Computed values

At the r²SCAN level, AgAlSnSe4 in Imma shows a lattice constant a of 7.697 Å, a lattice constant b of 7.958 Å and a lattice constant c of 11.02 Å. According to r²SCAN, Ge substituting for Ti in B11 TiAu in P4/nmm (1 in 16) has a lattice constant a of 3.310 Å, a lattice constant c of 6.129 Å, a mean distance from the doped site to its 14 nearest neighbours of 2.983 Å and a change in volume per atom of -0.224 %. According to HSE, BaSnNb2O8 in C2/m has a lattice constant a of 9.193 Å, a lattice constant b of 5.974 Å, a lattice constant c of 7.727 Å, a density of 4.460 g/cm³, a mean distance to the nearest neighbour of 1.919 Å and a β of the conventional cell of 90.88 °. At the r²SCAN level, NiAu3As8 in R-3 shows a lattice constant a of 8.657 Å and a lattice constant c of 10.59 Å. At the r²SCAN level, Ti2C in Fd-3m shows a lattice constant a of 8.628 Å. Experimentally, it has a = 8.6 Å (ordered carbon vacancies, 33 at.% C). According to r²SCAN, Sc4CoPd2Zn in R-3m has a lattice constant a of 4.606 Å and a lattice constant c of 22.62 Å. According to HSE, Te substituting for Br in a sheet of CaOBr (1 in 8) has a lattice constant a of 4.454 Å, a lattice constant b of 6.355 Å, a height between the outermost atoms of 6.590 Å, a mean distance from the doped site to its 3 nearest neighbours of 3.198 Å and a change in area per atom of 0.010 %. According to r²SCAN, a titanium-on-vanadium substitution in TaVGe in P-62m (1/9 substitution) has a lattice constant a of 6.809 Å, a lattice constant c of 3.467 Å, a mean distance from the doped site to its 12 nearest neighbours of 2.826 Å and a change in volume per atom of 0.685 %. At the r²SCAN level, HP3-SiS2 shows a lattice constant a of 5.545 Å and a lattice constant c of 8.696 Å. As measured, it has a = 5.42, c = 8.718 Å (diffraction). According to r²SCAN, Fe2AlSi in P4/mmm has a lattice constant a of 2.778 Å and a lattice constant c of 5.580 Å. At the r²SCAN level, a chlorine-on-oxygen substitution in Ca3ZnO in R-3m (1/7 substitution) shows a lattice constant a of 6.899 Å, a lattice constant c of 8.452 Å, a mean distance from the doped site to its 6 nearest neighbours of 2.671 Å and a change in volume per atom of 4.793 %. According to r²SCAN, In4Al3As4Sb3 in Cm has a lattice constant a of 7.495 Å, a lattice constant b of 4.326 Å and a lattice constant c of 25.00 Å. According to r²SCAN, Zn substituting for Pd in Pd2Cu2Sn in C2/m (1 in 12) has a lattice constant a of 8.033 Å, a lattice constant b of 4.071 Å, a lattice constant c of 5.728 Å, a mean distance from the doped site to its 12 nearest neighbours of 2.772 Å and a change in volume per atom of 0.009 %. According to r²SCAN, Nb6Si5 in C2/c has a lattice constant a of 9.475 Å, a lattice constant b of 16.79 Å and a lattice constant c of 5.197 Å. According to r²SCAN, a zinc-on-aluminum substitution (10-fold site) in τ4-FeAl3Si2 in Pbcn (1/12 substitution) has a lattice constant a of 6.009 Å, a lattice constant b of 6.020 Å, a lattice constant c of 9.410 Å, a mean distance from the doped site to its 10 nearest neighbours of 2.604 Å and a change in volume per atom of -0.245 %. According to r²SCAN, Ni substituting for Mn in Rb2MnF5 in P4/mmm (1 in 4) (remark: doubtful) has a lattice constant a of 6.110 Å and a change in volume per atom of -0.079 %. According to r²SCAN, ordered Ta0.25Nb0.75W in Pmmm has a lattice constant a of 3.226 Å, a lattice constant b of 4.564 Å and a lattice constant c of 9.127 Å. At the r²SCAN level, L21 NbRu2Al shows a lattice constant a of 6.155 Å. Measurements on NbRu2Al (Fm-3m) find a = 6.15 Å (295 K, powder X-ray diffraction). According to GGA-PBEsol, a lanthanum-on-barium substitution (site 2 of 3) in Ba5Ga in P4/mmm (1/20 substitution) has a lattice constant a of 4.108 Å, a lattice constant c of 16.92 Å, a mean distance from the doped site to its 5 nearest neighbours of 3.209 Å and a change in volume per atom of -2.287 %. At the HSE level, Al4CO4 in Cmc2_1 shows a lattice constant a of 5.733 Å, a lattice constant b of 8.552 Å and a lattice constant c of 9.097 Å. When it is measured, a = 5.76, b = 8.537, c = 9.121 Å (diffraction, on the paper's own axes). According to r²SCAN, Ru2PtAl3 in Cmmm has a lattice constant a of 4.188 Å, a lattice constant b of 12.60 Å, a lattice constant c of 3.064 Å, a density of 9.822 g/cm³, a mean distance to the nearest neighbour of 2.570 Å and a shortest distance between two atoms of 2.558 Å. At the r²SCAN level, Sn substituting for As (site 1 of 3) in Zr2CuAs4 in P-4m2 (1 in 16) shows a lattice constant a of 3.780 Å, a lattice constant c of 9.182 Å, a mean distance from the doped site to its 8 nearest neighbours of 2.821 Å and a change in volume per atom of 1.164 %. According to GGA-PBEsol, PaO2 in Fm-3m has a lattice constant a of 5.392 Å. When it is measured, a = 5.505 Å. According to r²SCAN, a barium-on-cesium substitution in Cs2ZnS2 in Ibam (1/12 substitution) has a lattice constant a of 7.224 Å, a lattice constant b of 13.78 Å, a lattice constant c of 6.388 Å, a mean distance from the doped site to its 10 nearest neighbours of 3.532 Å and a change in volume per atom of -1.688 %. At the r²SCAN level, a barium-on-strontium substitution (site 2 of 2) in Sr3TaAl2O9 in P-3m1 (1/9 substitution) shows a lattice constant a of 5.474 Å, a lattice constant c of 6.736 Å, a mean distance from the doped site to its 12 nearest neighbours of 2.780 Å and a change in volume per atom of 0.923 %. According to r²SCAN+rVV10, ordered GeS0.25Se0.75 in P2_1/m has a lattice constant a of 9.028 Å, a lattice constant b of 3.758 Å and a lattice constant c of 10.91 Å. At the r²SCAN level, a gallium-on-zinc substitution (next to 4 Ta and 8 Zn) in TaZn3 in P4/mmm (1/24 substitution) shows a lattice constant a of 2.874 Å, a lattice constant c of 7.176 Å, a mean distance from the doped site to its 12 nearest neighbours of 2.784 Å and a change in volume per atom of 0.363 %. At the r²SCAN level, Zr2V3Ir in P6_3/mmc shows a lattice constant a of 5.194 Å and a lattice constant c of 8.475 Å. At the r²SCAN level, Sc substituting for Pb in tetragonal PbTiO3 in P4mm (1 in 8) shows a lattice constant a of 3.823 Å, a lattice constant c of 4.516 Å and a change in volume per atom of -0.385 %. According to r²SCAN, RhPt5In2 in Pbam has a lattice constant a of 5.670 Å, a lattice constant b of 11.35 Å and a lattice constant c of 3.977 Å. According to GGA-PBEsol, CrFe2Al in P4/mmm has a lattice constant a of 2.762 Å and a lattice constant c of 5.720 Å. At the r²SCAN level, chalcopyrite CdSiAs2 in I-42d shows a lattice constant a of 5.926 Å and a lattice constant c of 10.93 Å. Measurements on it find a = 5.884, c = 10.882 Å (chalcopyrite, 298 K).